GGA-PBE predicts that a (010)-oriented ordered Sc₀.₆In₀.₂Al₀.₂N surface (Imm2) (d_slab = 9.0 Å) has a surface energy σ of 0.95 J m⁻².
PET-OMat-S (machine-learned potential) predicts that a (112̄0)-oriented Hf2 N1 P1 surface (R3̄m) (d_slab = 6.8 Å) has a surface energy σ of 1.61 J m⁻².
TPSS predicts that a (112̄0)-oriented ordered Ga₀.₇₅Al₀.₂₅As surface (P3m1) (d_slab = 10.0 Å) has a valence band maximum below the vacuum level of 5.20 eV.
PET-OMat-S+D3(BJ) (machine-learned potential) gives Al2 As3 In4 P3 (Cm) a K0 of 64 GPa.
GFN1-xTB (tight binding) predicts that diamond-cubic Ge (Fd3̄m) has an atomic volume of 24.4 A^3/atom. Experiment gives it a volume of 22.64 Å³/atom (298 K, diffraction).
r²SCAN gives Ti2TaNbRu4 (R-3m) a density of electronic states g(E) within roughly 0.4 eV on either side of the Fermi level of 1.058 states/eV per atom.
GGA-PBE predicts that a neutral Si monovacancy (V_Si) in Ni1 Si2 Ti1 (P4/mmm) (32-atom cell, μi = μi(pure element)) has a defect formation energy of 0.68 eV.
GGA-PBE gives ordered Sn₀.₄Si₀.₆C (P3m1) an E_form of 0.32 eV atom⁻¹.
GGA-PBEsol gives the (001) surface of Fe (Fm-3m) (8.5 Å film) (remark: doubtful) a density of electronic states g(E) within roughly 0.2 eV on either side of the Fermi level of 2.262 states/eV per atom.
LDA gives a neutral Cs-on-Tl antisite defect (Cs_Tl) in Cl1 Cs1 I1 Tl1 (P4mm) (32-atom cell, μi = μi(pure element)) (remark: doubtful: it includes the strain energy of another functional's geometry) a defect formation energy of -2.16 eV.
mBJ predicts that the neutral F self-interstitial (Fᵢ) in rhombohedral AlF₃ (32-atom simulation cell) has a M_tot per cell of 1 μB and a largest local spin magnetic moment μ_spin of 0.876 μB.
GGA-PBEsol predicts that O5 P1 V1 (C2/m) has an average nearest-neighbor distance for vanadium atoms of 1.567 Å.
LDA gives a (100)-oriented ordered Zr₀.₅Ti₀.₅O₂ surface (I4̄m2) (d_slab = 7.7 Å) a surface energy σ of 0.87 J m⁻².
r²SCAN predicts that a (100)-oriented Al2 Ni1 Pt1 surface (Pmn2₁) (d_slab = 6.2 Å) (remark: doubtful: it includes the strain energy of another functional's geometry) has a surface energy σ of 1.74 J m⁻².
GGA-PBE gives C incorporated on the N sublattice (C_N) (next to 3 V) in Ga3 N8 V3 (P6̄) (1 of 16 replaced) (remark: doubtful: it includes the strain energy of another functional's geometry) a substitution energy E_sub of 3.26 eV.
rSCAN gives a neutral S-on-Se antisite defect (S_Se) in a sheet of S1 Se1 W1 (36-atom simulation cell) (remark: doubtful) an E_vac − E_CBM of 4.07 eV.
GGA-PBEsol predicts that a (112̄0)-oriented Ga1 Ge1 Li1 surface (P6₃mc) (d_slab = 10.5 Å) has a WF of 4.14 eV.
GGA-PBE predicts that a (0001)-oriented hcp Tb surface (d_slab = 5.8 Å) (remark: not the ground state) has a net spin moment of 6.34 μB/atom.
GGA-PBEsol predicts that a neutral Pt monovacancy (V_Pt) in F6 Ni1 Pt1 (R3̄) (32-atom cell, μi = μi(pure element)) (remark: doubtful) has a defect formation energy of 4.78 eV.
rVV10 predicts that As substituting for Te (site 3 of 5) in Ge2InSbTe5 (P3m1) (1 in 20) has a substitution energy E_sub of 0.49 eV.
GGA-PBEsol predicts that a (112̄0)-oriented Al1 As1 Ga1 N1 surface (P3m1) (d_slab = 5.3 Å) has a valence band maximum below the vacuum level of 5.10 eV.
GGA-PBE predicts that Pt4GeSi (C2/m) has an atomic volume of 16.5 A^3/atom.
LDA gives a (110)-oriented cubic AlSb surface (d_slab = 8.7 Å) an E_vac − E_CBM of 4.39 eV. In the lab, it shows an electron affinity of 3.65 eV (single crystal, (110) face, photoelectric threshold minus gap).
PET-OMAD-S (machine-learned potential) gives ordered LiZn₀.₂₅Cd₀.₇₅As (P4̄3m) a transverse elastic wave velocity in the polycrystal of 2.506 km/s and a Debye temperature from elastic constants of 308.2 K.